Task: estimate the SevenNet-0 (machine-learned potential) result for monoclinic Ag2HgSiOTe2Se in Cm, monoclinic.
Answer: volume per atom 26.8 A^3/atom

Task: estimate the PET-OMAD-S (machine-learned potential) result for monoclinic Mg2Zn8Se8TeS in C2, monoclinic.
Answer: volume per atom 23.3 A^3/atom

Q: What does DFT-PBEsol give for Na2C2PN in Pmm2?
A: The volume per atom is 19.2 A^3/atom.

Q: What does DFT-PBEsol give for rhombohedral CsBrF6 in R-3m, rhombohedral?
A: The volume per atom is 18.8 A^3/atom.
When CsBrF6 (R-3) is measured, the volume is 17.48 Å³/atom (diffraction).

Q: What does PET-OMat-S (machine-learned potential) give for hexagonal V4GeSiN2 in P-6m2, hexagonal?
A: The volume per atom is 11.5 A^3/atom.

Task: estimate the DFT-PBEsol result for trigonal SrFeRuO6 in P312, trigonal (remark: doubtful).
Answer: volume per atom 12.8 A^3/atom

Q: What does PET-OMat-S (machine-learned potential) give for orthorhombic ZrTaCo2Ni2 in Imm2, orthorhombic?
A: The volume per atom is 13.3 A^3/atom.

Q: What does DFT-PBEsol give for TiTaNi2Al4 in Pmm2?
A: The volume per atom is 14.2 A^3/atom.

Q: What does GAM give for GaAl4N5 in Immm?
A: The volume per atom is 8.7 A^3/atom.

Task: estimate the DFT-r2SCAN result for TaB in Cmcm.
Answer: volume per atom 11.3 A^3/atom
In experiments on it, the volume is 11.21 Å³/atom (diffraction).

Q: What does HSE12+SOC give for YTaN2O in Pmc21?
A: The volume per atom is 12.9 A^3/atom.

Task: estimate the DFT-PBEsol result for YPd2Ge2 in I4/mmm.
Answer: volume per atom 17.8 A^3/atom

Q: What does PET-OMat-S (machine-learned potential) give for tetragonal HfZrPt2 in P4mm, tetragonal?
A: The volume per atom is 19.2 A^3/atom.

Q: What does SOGGA give for cubic Pt3RhAl4 in Im-3m, cubic?
A: The volume per atom is 13.9 A^3/atom.

Task: estimate the DFT-r2SCAN result for tetragonal MgIr8 in I4/mmm, tetragonal.
Answer: volume per atom 14.4 A^3/atom

Q: What does DFT-HSE06 give for orthorhombic CaIrAu in Imma, orthorhombic?
A: The volume per atom is 19.4 A^3/atom.

Task: estimate the mBEEF result for SrSi2 in P-3m1.
Answer: volume per atom 23.5 A^3/atom
When SrSi2 (P4132) is measured, the volume is 23.26 Å³/atom (diffraction).

Task: estimate the MACE-MPA-0 (machine-learned potential) result for orthorhombic Ag2Cu7 in Immm, orthorhombic.
Answer: volume per atom 13.5 A^3/atom

Task: estimate the DFT-r2SCAN result for hexagonal Pt2TeSe in P-6m2, hexagonal.
Answer: volume per atom 20.3 A^3/atom

Q: What does PET-OMat-S (machine-learned potential) give for orthorhombic ThTlAuS3 in Cmcm, orthorhombic?
A: The volume per atom is 27.5 A^3/atom.

Task: estimate the DFT-r2SCAN result for orthorhombic ScTe2 in Immm, orthorhombic.
Answer: volume per atom 27.5 A^3/atom

Q: What does PET-MAD-S 1.6 (machine-learned potential) give for zircon-type ScAsO4 in I41/amd?
A: The volume per atom is 11.6 A^3/atom.

Task: estimate the PET-MAD-S 1.6 (machine-learned potential) result for monoclinic MgCdHf2Pt3 in Pm, monoclinic.
Answer: volume per atom 18.8 A^3/atom

Task: estimate the MACE-MPA-0 (machine-learned potential) result for cubic TiNb3Al12 in Im-3m, cubic.
Answer: volume per atom 15.8 A^3/atom